Calculated properties

compound; symmetry; system; experimental value; method; ΔE_f [eV atom⁻¹]
BiAlS3; P21/m; -; -; r²SCAN+rVV10; -0.79
LuRhGe; Pnma; -; -; r²SCAN+rVV10; -1.06
SrRhGe2; Cmcm; -; -; r2SCAN meta-GGA; -0.65
HfVO4; P2/c; -; -; HSE06 hybrid DFT; -3.10
ZnGaAlTe4; I-4; -; -; r2SCAN meta-GGA; -0.52
Ti4Co4Si7; I4/mmm; -; -; r2SCAN meta-GGA; -0.70
scheelite-type CaMoO4; I41/a; spin-paired calculation; CaMoO4 (powellite, tetragonal, I41/a): formation enthalpy -1546 kJ/mol (298 K); r2SCAN meta-GGA; -2.75
Ti5TaCo4; P4/mmm; -; -; r2SCAN meta-GGA; -0.31
BaPt2In4; Pnma; -; -; r2SCAN meta-GGA; -0.71
Ag2BeSiS4; I-4; -; -; r2SCAN meta-GGA; -0.66
ThNi5; P6/mmm; -; formation enthalpy -0.3607 eV/atom (high-temperature direct synthesis calorimetry); r2SCAN meta-GGA; -0.36
MgGa2GeN4; Pmn21; -; -; r²SCAN+rVV10; -0.75
ZrV3O9; Cc; -; -; HSE06 hybrid DFT; -2.71
Ti4SiC2; Cmcm; -; -; r2SCAN meta-GGA; -0.88
Na4BaAs2; R-3m; -; -; r²SCAN+rVV10; -0.76
MnAl2Si; P42/mnm; -; -; r2SCAN meta-GGA; -0.15